First-principles data

crystal  symmetry  system  method  remark  result  experiment
Sr₃BaHF₇  Amm2, #38  -  SevenNet-0 (machine-learned potential)  -  modulus of rigidity (Hill average) 25.40 GPa; polycrystalline Young's modulus (Hill) 65.99 GPa  -
ScInN2  P3m1  -  PBEsol  -  modulus of rigidity (Hill average) 47.05 GPa; polycrystalline Young's modulus (Hill) 126.9 GPa; elastic tensor component C11 224.8 GPa; elastic tensor component C12 124.2 GPa; elastic tensor component C13 106.5 GPa  -
Cu2GeSe3  Cm  -  SevenNet-l3i5 (machine-learned potential)  -  modulus of rigidity (Hill average) 15.18 GPa; polycrystalline Young's modulus (Hill) 41.78 GPa; highest Γ-point phonon frequency of the simulation cell 243.0 cm^-1; total-energy difference E − E(ordered Cc) 44.30 meV per atom; isotropic Poisson ratio (VRH) 0.377; polycrystalline longitudinal elastic wave velocity vl 3.770 km/s  Cu2GeSe3 (high-temperature cubic, F-43m): longitudinal speed of sound = 4.02 km/s (polycrystal, ultrasonic)
paraelectric LiTaO₃  -  -  SevenNet-l3i5 (machine-learned potential)  -  modulus of rigidity (Hill average) 89.51 GPa; polycrystalline Young's modulus (Hill) 224.5 GPa; elastic tensor component C11 274.7 GPa; elastic tensor component C12 77.14 GPa; elastic tensor component C13 104.4 GPa; elastic tensor component C33 247.8 GPa  LiTaO3 (R3c): Young's modulus = 200 GPa (approximate value); LiTaO3 (trigonal, R3c): shear modulus = 92.02 GPa (298 K, Hill average of single-crystal elastic constants)
MnFe₂Ni₉  P-3m1, #164  -  PET-OMat-S (machine-learned potential)  -  modulus of rigidity (Hill average) 93.77 GPa; polycrystalline Young's modulus (Hill) 239.4 GPa; elastic tensor component C11 331.6 GPa; elastic tensor component C12 115.5 GPa; elastic tensor component C13 88.56 GPa; elastic tensor component C33 358.2 GPa  -
SrScFeMnO6  R3  -  PET-OMat-S (machine-learned potential)  -  modulus of rigidity (Hill average) 75.94 GPa; polycrystalline Young's modulus (Hill) 193.6 GPa; elastic tensor component C11 268.6 GPa; elastic tensor component C12 111.7 GPa; elastic tensor component C13 81.89 GPa; elastic tensor component C33 215.8 GPa  -
ZnCl₂  P4₂/nmc, #137  -  revPBE+D3(BJ)  -  modulus of rigidity (Hill average) 10.69 GPa; polycrystalline Young's modulus (Hill) 27.51 GPa; elastic tensor component C11 60.47 GPa; elastic tensor component C12 2.40 GPa; elastic tensor component C13 14.89 GPa  -
TaNb₃CO₃  R3m, #160  -  MACE-MPA-0 (machine-learned potential)  -  modulus of rigidity (Hill average) 74.05 GPa; polycrystalline Young's modulus (Hill) 203.2 GPa; elastic tensor component C11 417.0 GPa; elastic tensor component C12 222.2 GPa; elastic tensor component C13 187.2 GPa; elastic tensor component C33 367.6 GPa  -
Sr₂HfPbO₆  P4/mmm, #123  -  PET-OMat-S (machine-learned potential)  -  modulus of rigidity (Hill average) 73.49 GPa; polycrystalline Young's modulus (Hill) 186.2 GPa; elastic tensor component C11 271.3 GPa; elastic tensor component C12 62.97 GPa; elastic tensor component C13 66.66 GPa; elastic tensor component C33 263.2 GPa  -
Rb2KNbO8  I-42m  -  PBEsol  -  modulus of rigidity (Hill average) 13.41 GPa; polycrystalline Young's modulus (Hill) 35.37 GPa; elastic tensor component C11 77.57 GPa; elastic tensor component C12 20.15 GPa; elastic tensor component C13 17.05 GPa  -
Pb₂FeTaO₆  P4/mmm, #123  -  PET-OMat-S (machine-learned potential)  -  modulus of rigidity (Hill average) 78.21 GPa; polycrystalline Young's modulus (Hill) 201.7 GPa; elastic tensor component C11 309.4 GPa; elastic tensor component C12 101.0 GPa; elastic tensor component C13 97.70 GPa; elastic tensor component C33 237.3 GPa  -
TaW₂Ge₃Si₃  Cm, #8  -  PET-OMAD-S (machine-learned potential)  -  modulus of rigidity (Hill average) 139.2 GPa; polycrystalline Young's modulus (Hill) 334.2 GPa  -
TiWO₅  Pmn2₁, #31  -  PET-MAD-S 1.6 (machine-learned potential)  -  modulus of rigidity (Hill average) 52.08 GPa; polycrystalline Young's modulus (Hill) 139.2 GPa; isotropic Poisson ratio (VRH) 0.336; polycrystalline longitudinal elastic wave velocity vl 6.109 km/s; isotropic aggregate VS 3.036 km/s; elastic Debye temperature θD 430.4 K  -
CoAg  P-3m1  -  MACE-MPA-0 (machine-learned potential)  -  modulus of rigidity (Hill average) 44.26 GPa; polycrystalline Young's modulus (Hill) 118.5 GPa; elastic tensor component C11 196.4 GPa; elastic tensor component C12 108.7 GPa; elastic tensor component C13 69.57 GPa; elastic tensor component C33 218.4 GPa  -
Sr₂TaSnO₆  P4/mmm, #123  -  MACE-MPA-0 (machine-learned potential)  -  modulus of rigidity (Hill average) 68.97 GPa; polycrystalline Young's modulus (Hill) 165.8 GPa; elastic tensor component C11 235.5 GPa; elastic tensor component C12 40.11 GPa; elastic tensor component C13 28.33 GPa; elastic tensor component C33 179.5 GPa  -
KBiO₃  Pm-3m, #221  keeping the KNbO₃ lattice  PBEsol  -  modulus of rigidity (Hill average) 106.3 GPa; polycrystalline Young's modulus (Hill) 271.9 GPa; elastic tensor component C12 69.33 GPa; elastic tensor component C44 66.65 GPa; isotropic Poisson ratio (VRH) 0.279; polycrystalline longitudinal elastic wave velocity vl 6.683 km/s  -
ZnSiSe₃  R3c, #161  -  PBE  -  modulus of rigidity (Hill average) 8.84 GPa; polycrystalline Young's modulus (Hill) 25.29 GPa; elastic tensor component C11 102.3 GPa; elastic tensor component C12 67.50 GPa; elastic tensor component C13 31.06 GPa; elastic tensor component C33 94.27 GPa  -
TaSi₃C₄  P3m1, #156  -  PET-OMat-S (machine-learned potential)  -  modulus of rigidity (Hill average) 115.1 GPa; polycrystalline Young's modulus (Hill) 289.5 GPa; elastic tensor component C11 398.8 GPa; elastic tensor component C12 108.7 GPa; elastic tensor component C13 80.87 GPa; elastic tensor component C33 452.6 GPa  -
HfV₂C₂Si  P3m1, #156  -  MACE-MPA-0 (machine-learned potential)  -  modulus of rigidity (Hill average) 78.90 GPa; polycrystalline Young's modulus (Hill) 206.2 GPa; elastic tensor component C11 287.1 GPa; elastic tensor component C12 113.6 GPa; elastic tensor component C13 128.6 GPa; elastic tensor component C33 282.4 GPa  -
InGa₅As₆  P3m1, #156  -  r2SCAN  -  modulus of rigidity (Hill average) 42.53 GPa; polycrystalline Young's modulus (Hill) 105.8 GPa; elastic tensor component C11 129.7 GPa; elastic tensor component C12 43.52 GPa; elastic tensor component C13 28.59 GPa  -
ordered Sn₀.₅Ge₀.₅C₇  P-42m, #111  -  PBE  -  modulus of rigidity (Hill average) 248.6 GPa; polycrystalline Young's modulus (Hill) 580.5 GPa; elastic tensor component C11 586.6 GPa; elastic tensor component C12 141.0 GPa; elastic tensor component C13 144.6 GPa  -
cubic perovskite SrHfO₃  -  -  PBEsol  -  modulus of rigidity (Hill average) 107.3 GPa; polycrystalline Young's modulus (Hill) 267.8 GPa; elastic tensor component C11 376.8 GPa; elastic tensor component C12 77.53 GPa; elastic tensor component C44 85.61 GPa  SrHfO3 (orthorhombic perovskite, Pnma): shear modulus = 87.9 GPa (ceramic, 298 K, 91% dense, ultrasonic pulse-echo); SrHfO3 (perovskite, Pnma): Young's modulus = 220 GPa (polycrystal, 91% dense)
LuAlO₃  R3m, #160  -  SevenNet-0 (machine-learned potential)  -  modulus of rigidity (Hill average) 81.83 GPa; polycrystalline Young's modulus (Hill) 213.7 GPa; elastic tensor component C11 266.6 GPa; elastic tensor component C12 129.8 GPa; elastic tensor component C13 142.8 GPa; elastic tensor component C33 292.0 GPa  -
ZrTi₂PdSi₄  Pm, #6  -  PET-OMat-S (machine-learned potential)  -  modulus of rigidity (Hill average) 58.14 GPa; polycrystalline Young's modulus (Hill) 150.6 GPa  -
wurtzite Si₀.₅Ge₀.₅  P6₃mc, #186  -  PBE  -  modulus of rigidity (Hill average) 54.96 GPa; polycrystalline Young's modulus (Hill) 132.5 GPa; ΔE relative to Cm 24.24 meV per atom  -
Ta₆CN₂  P312, #149  -  PET-MAD-S 1.6 (machine-learned potential)  -  modulus of rigidity (Hill average) 122.6 GPa; polycrystalline Young's modulus (Hill) 315.2 GPa; elastic tensor component C11 382.5 GPa; elastic tensor component C12 143.7 GPa; elastic tensor component C13 194.3 GPa; elastic tensor component C33 376.1 GPa  -
cubic NbN  -  -  AM05  -  modulus of rigidity (Hill average) 136.6 GPa; polycrystalline Young's modulus (Hill) 361.1 GPa; elastic tensor component C11 719.9 GPa; elastic tensor component C12 146.1 GPa; elastic tensor component C44 78.88 GPa; isotropic Poisson ratio (VRH) 0.322  shear modulus = 165 GPa (Voigt average of elastic constants measured by neutron scattering), Young's modulus = 400 GPa (sound velocity), C11 = 608 GPa (295 K, neutron scattering), C12 = 134 GPa (295 K, neutron scattering), C44 = 117 GPa (295 K, neutron scattering), Poisson's ratio = 0.26 (sound velocity)
Na₂NiO₂  I4/mmm, #139  -  PET-OMat-S (machine-learned potential)  not the ground state  modulus of rigidity (Hill average) 29.08 GPa; polycrystalline Young's modulus (Hill) 72.14 GPa; elastic tensor component C11 70.48 GPa; elastic tensor component C12 21.23 GPa; elastic tensor component C13 26.75 GPa; elastic tensor component C33 153.7 GPa  -
In2SeS  P-6m2  -  PET-OMat-S+D3(BJ) (machine-learned potential)  -  modulus of rigidity (Hill average) 15.98 GPa; polycrystalline Young's modulus (Hill) 40.84 GPa; elastic tensor component C11 70.67 GPa; elastic tensor component C12 27.10 GPa; elastic tensor component C13 13.28 GPa; elastic tensor component C33 41.56 GPa  -
CsRbZrCl₆  F-43m, #216  -  SevenNet-0 (machine-learned potential)  -  modulus of rigidity (Hill average) 3.00 GPa; polycrystalline Young's modulus (Hill) 8.12 GPa; elastic tensor component C11 12.00 GPa; elastic tensor component C12 7.64 GPa; elastic tensor component C44 3.72 GPa; isotropic Poisson ratio (VRH) 0.351  -
NbIrCoNi  Pmmm, #47  -  PET-OMat-S (machine-learned potential)  -  modulus of rigidity (Hill average) 125.7 GPa; polycrystalline Young's modulus (Hill) 319.8 GPa; isotropic Poisson ratio (VRH) 0.272; polycrystalline longitudinal elastic wave velocity vl 5.662 km/s; isotropic aggregate VS 3.168 km/s; elastic Debye temperature θD 442.6 K  -
SrPbO₃  Imma, #74  -  SevenNet-0 (machine-learned potential)  -  modulus of rigidity (Hill average) 41.93 GPa; polycrystalline Young's modulus (Hill) 110.6 GPa; ΔE relative to Cmcm 7.23 meV per atom; isotropic Poisson ratio (VRH) 0.319; polycrystalline longitudinal elastic wave velocity vl 4.632 km/s; isotropic aggregate VS 2.388 km/s  -